DFT results

| crystal | symmetry | system | functional | calculated band gap [eV] | experiment |
|---|---|---|---|---|---|
| AlMg5Pt6 (001) surface | #71 | 6.2 Å thick film | DFT-PBEsol | 0.00 | - |
| Ag2GeS3 (100) surface | #44 | 7.6 Å thick film | BEEF-vdW | 1.55 | Ag2GeS3 (Cmc21): optical gap 2.04 eV (extrapolated as for an indirect gap, at an unstated temperature, by diffuse reflectance, on a polycrystalline sample) |
| Ac4Cd4AsP3O4 | I4mm | - | DFT-PBEsol | 1.11 | - |
| AgCl5K4 (110) surface | #79 | 13.5 Å thick film | PBEsol+D3(BJ) | 2.75 | - |
| BiTiZn | - | (001)-oriented slab, thickness ≈ 14 Å, indexed as {001} in the underlying tetragonal cell | DFT-HSE06 | 0.00 | - |
| HfO8W2 | #164 | 2D slab, layer number N = 1 | rVV10 | 3.77 | - |
| CoIrSb2P2 | Pc | - | SCAN | 0.56 | - |
| Sc2S3 | Fddd | (100) surface, 3.7 Å film | DFT (LDA) | 1.76 | Sc2S3 (Fddd): optical gap 2.53 eV (at an unstated temperature, by diffuse reflectance, on a powder) |
| Cu2Sc3 | #123 | - | DFT-HSE06 | 0.00 | - |
| Fe4Pd2Pt3 (100) surface | #12 | 8.0 Å thick film | DFT-r2SCAN | 0.00 | - |
| BaPdZn2 (11-20) surface | #160 | 4.4 Å thick film | rev-vdW-DF2 | 0.00 | - |
| Li6O8SbV | #3 | - | DFT-HSE06 | 3.92 | - |
| Bi2Co2ScTa | #31 | - | DFT-PBEsol | 0.77 | - |
| NbCoGe | F-43m | - | DFT-HSE06 | 1.65 | - |
| SrCoSi | P4/nmm | (100) surface, 9.7 Å film | HSEsol | 0.00 | - |
| Pb3ZnZr5 | #193 | - | DFT-HSE06 | 0.00 | - |